compound	space group	case	theory	remark	result	experimental value
LaBMnO₅	P3₁	-	r2SCAN meta-GGA	-	total magnetic moment per atom 0.38 Bohr magnetons per atom	-
2H-WS2	P63/mmc	+1.5% biaxial strain in the (0001) plane	rVV10	-	orientationally averaged effective hole mass (harmonic average) 0.626 m_e; strain energy E<sub>s</sub> 6.939 meV/atom; average in-plane normal stress (+ tensile, − compressive) 3.891 GPa	WS2 (single layer, P63/mmc): hole mass = 0.4 m_e (monolayer, film, 110 K, ARPES)
CdBeSSe	No. 160	-	DFT (PBEsol)	-	orientationally averaged effective hole mass (harmonic average) 0.330 m_e	-
SrNbO3	Pnma	+3.6% shear strain between [010] and [100]	DFT (PBE)	-	density of states within about 0.4 eV of the Fermi energy 0.271 states/eV per atom; strain energy E<sub>s</sub> 3.584 meV/atom; tangential stress 2.394 GPa	-
HfZrNb<sub>2</sub>O<sub>8</sub>	No. 25	-	r2SCAN meta-GGA	doubtful	density of states within about 0.4 eV of the Fermi energy 0.510 states/eV per atom	-
CoFe	No. 221	uniaxial strain ε = -1% along [111]	DFT-LDA	-	density of states within about 0.2 eV of the Fermi energy 0.837 states/eV per atom; spin polarisation in the vicinity of the Fermi level -68.48 %; highest spin magnetic moment among all atomic sites 2.558 μ_B; strain energy E<sub>s</sub> 1.504 meV/atom; uniaxial stress σ (positive in tension) -4.088 GPa	unstrained CoFe (ordered CsCl type, Pm-3m): ordered moment = 3.05 μB (for Fe, approximate)
InAlP2	F-43m	-	B3LYP	-	theoretical band gap E<sub>g</sub> 2.56 eV	Al0.5In0.5P (alloy, F-43m): smallest direct gap = 2.69 eV (film, 5 K)
wurtzite CuCl	No. 186	+1.6% [1-100] uniaxial strain, lateral dimensions fixed	DFT (PBE)	-	lowest optical phonon frequency at Γ (imaginary shown as negative) 35.58 1/cm	-
WTi<sub>3</sub>Si<sub>2</sub>Ge<sub>2</sub>	No. 6	-	DFT-LDA	-	density of states within about 0.2 eV of the Fermi energy 0.543 states/eV per atom	-
CdZn<sub>3</sub>O<sub>4</sub>	No. 38	-	DFT (PBEsol)	-	lowest optical phonon frequency at Γ (imaginary shown as negative) 33.48 1/cm	-
SnO<sub>2</sub>	No. 152	-	MACE-MPA-0 (machine-learned potential)	-	volume per atom 19.4 Å³/atom	SnO2 (P42/mnm): volume = 11.97 Å³/atom (diffraction)
Sn4C3Ge	P3m1	-	optB88-vdW	-	density of states within about 0.2 eV of the Fermi energy 0.206 states/eV per atom	-
CoNiO2	R-3m	-3.6% biaxial strain in the (0001) plane, other dimensions held	rigid-ion Morse (force field)	-	strain energy E<sub>s</sub> 35.77 meV/atom; average in-plane normal stress (+ tensile, − compressive) -18.58 GPa	-
W2S3Se	P-6m2	P-6m2 order with 20% unlike pairs	rev-vdW-DF2	-	volume per atom 18.7 Å³/atom	-
GeSi<sub>5</sub>N<sub>8</sub>	No. 82	under 8 GPa pressure	DFT (PBEsol)	without LO-TO splitting	ω<sub>max</sub>(Γ) 972 1/cm	-
CsPbCl<sub>2</sub>I	No. 47	-	PET-MAD-S 1.6 (machine-learned potential)	-	volume per atom 41.2 Å³/atom	-
Na4BrCl3	Pm-3m	+4.5% biaxial strain in the (001) plane	r2SCAN+D3(BJ)	-	strain energy E<sub>s</sub> 21.31 meV/atom; average in-plane normal stress (+ tensile, − compressive) 2.564 GPa	-
Ba<sub>3</sub>C	No. 193	under biaxial strain of -0.5% in the (0001) plane	RPBE	-	density of states within about 0.2 eV of the Fermi energy 0.714 states/eV per atom; strain energy E<sub>s</sub> 0.209 meV/atom; average in-plane normal stress (+ tensile, − compressive) -0.163 GPa	-
LiPd2FeO4	C2/m	+2% biaxial strain in the (010) plane	DFT (PBE)	-	lattice parameter along the a axis 12.29 Å; unit-cell parameter b 2.783 Å; cell parameter along the c axis 5.157 Å; density 6.443 g/cc; average nearest-neighbor distance 1.925 Å; minimum first-shell distance around O 1.867 Å	-
BAs	No. 194	under biaxial strain of +0.5% in the (0001) plane	GFN1-xTB (tight binding)	-	strain energy E<sub>s</sub> 1.465 meV/atom; average in-plane normal stress (+ tensile, − compressive) 2.710 GPa	-
ScGa<sub>2</sub>AlO<sub>6</sub>	No. 146	under biaxial strain of -1.5% in the (0001) plane	DFT-LDA	-	volume per atom 9.4 Å³/atom	-
MnFePd2	I-4m2	-	r2SCAN+rVV10	-	density of states within about 0.2 eV of the Fermi energy 0.481 states/eV per atom; average Fermi velocity 4.634 10⁵ m/s; spin polarisation in the vicinity of the Fermi level 25.61 %; highest spin magnetic moment among all atomic sites 4.012 μ_B	-
MgIn3	Pm-3m	-	PET-OMat-S (machine-learned potential)	-	formation enthalpy -0.06 eV per atom	-
PbSi<sub>3</sub>C<sub>2</sub>Ge<sub>2</sub>	No. 156	-	DFT (PBEsol)	-	density 5.969 g/cc; average nearest-neighbor distance 2.176 Å; lattice parameter along the a axis 3.167 Å; cell parameter along the c axis 14.76 Å; average Pb-site bond length (10 nearest neighbors) 3.174 Å	-
TaNb<sub>2</sub>PO<sub>10</sub>	No. 6	-	DFT (PBE)	-	theoretical minimum direct band gap 1.704 eV	-
FeCoPd<sub>2</sub>	No. 119	-	MACE-MPA-0 (machine-learned potential)	-	G<sub>H</sub> 58.24 GPa; Young's modulus (Voigt–Reuss–Hill average) 157.3 GPa; elastic stiffness c11 206.6 GPa; elastic stiffness c12 175.5 GPa; elastic stiffness c13 142.8 GPa; elastic stiffness c33 241.5 GPa	-
InGaS<sub>2</sub>	No. 160	-	PBE+D4	-	formation enthalpy -0.62 eV per atom	-
SiGe	No. 166	under biaxial strain of +0.5% in the (0001) plane	Tersoff (force field)	-	strain energy E<sub>s</sub> 0.660 meV/atom; average in-plane normal stress (+ tensile, − compressive) 0.987 GPa	-
SrCl<sub>2</sub>	No. 58	lattice parameters set to CaCl<sub>2</sub> values	HSE06@PBE	-	theoretical band gap E<sub>g</sub> 7.04 eV	unstrained SrCl2 (Fm-3m): band gap = 7.5 eV (Cl K and L2)
Sr<sub>2</sub>ZrHfO<sub>6</sub>	No. 123	-	DFT-LDA	-	formation enthalpy -3.71 eV per atom	-
Bi<sub>3</sub>InN<sub>4</sub>	No. 139	-	DFT (PBEsol)	-	density 10.63 g/cc; average nearest-neighbor distance 2.412 Å; lattice parameter along the a axis 5.018 Å; cell parameter along the c axis 9.898 Å; average Bi-site bond length (6 nearest neighbors) 2.520 Å	-
Pd₂TeSeS₂	P2₁	-	DFT (PBE)	doubtful: it includes the strain energy of another functional's geometry	formation enthalpy -0.24 eV per atom	-